Simulation summary

crystal & symmetry & measured & functional & cell volume per atom [Å³/atom] \\
\hline
TiTaW₂ & Cmm2, orthorhombic & - & SevenNet-0 (machine-learned potential) & 17 \\
PtNiSi₂ & Pmn2₁, orthorhombic & - & MACE-MPA-0 (machine-learned potential) & 14 \\
Pd₄S (tetrapalladium sulfide) & P-42₁c, tetragonal & - & DFT-PBEsol & 14 \\
HfSnSeS₃ & C2/m, monoclinic & - & r2SCAN+rVV10 & 24 \\
TaMn₂ Laves phase & - & volume = 13.26 Å³/atom (diffraction) & DFT-PBEsol & 13 \\
graphite (carbon) & P6₃/mmc, hexagonal & volume = 8.82 Å³/atom (diffraction) & DFT (LDA) & 9 \\
Si₅C & I-4m2, tetragonal & - & SevenNet-0 (machine-learned potential) & 16 \\
CuPt-ordered InAs₀.₅Sb₀.₅ & R3m, rhombohedral & - & DFT-PBEsol & 31 \\
LiC & Immm, orthorhombic & volume = 11.99 Å³/atom (diffraction) & DFT-PBE & 12 \\
α-moly disilicide & - & volume = 13.42 Å³/atom (diffraction) & DFT (LDA) & 13 \\
ordered Si₀.₂₅Ge₀.₇₅ & Cmcm, orthorhombic & - & DFT-r2SCAN & 22 \\
TiGa₃O₆ & R3, rhombohedral & - & DFT-PBEsol & 10 \\